Calculated properties

crystal & symmetry & case & expt. & method & remark & result \\
\hline
Ag$_{2}$Ga$_{2}$S$_{3}$Se & P1 & P1 order with 50% unlike pairs & - & LAK & - & calculated E$_{gap}$ 0.0 eV \\
Fe$_{2}$GaMn & I4/mmm & - & - & DFT (PBEsol) & - & lattice constant a 3.967 angstrom; c 5.606 angstrom; theoretical density 8.896 g/cm3; avg. NN distance r$_{NN}$ 2.429 angstrom; distance from iron to the closest atom in its first coordination shell 2.429 angstrom; longest Fe–neighbour distance in the first coordination sphere 2.429 angstrom \\
BN & F$\bar{4}$3m & -0.8% biaxial strain in the (001) plane & BN (hexagonal (layered), P63/mmc): smallest direct gap 6.42 eV (film, 300 K, photocurrent excitation spectroscopy) & DFT (PBE) & - & calculated lowest direct band-gap energy E$_{dir}$ 8.782 eV \\
AlB$_{2}$N$_{3}$ & P6$_{3}$/mmc & - & - & DFT (PBEsol) & - & near-Fermi-level density of states (DOS, window half-width ≈ 0.4 eV) 0.380 states/eV per atom \\
MnFePt4Al2 & R-3m & - & - & DFT (PBEsol) & - & magnetization M 0.9 μB per atom \\
Ti2WCu3 & P3m1 & at 15 GPa & - & DFT (r2SCAN) & - & cell volume per atom 13 Å³ per atom \\
Ba$_{2}$O$_{6}$TaTi & P4/mmm & - & - & MS2 & doubtful: it includes the strain energy of another functional's geometry & E$_{form}$ -3.2 eV/atom \\
ordered NbAs$_{0.25}$P$_{0.75}$ & Cm & +0.8% biaxial strain in the (100) plane & - & DFT (PBE) & - & cell volume per atom 17 Å³ per atom \\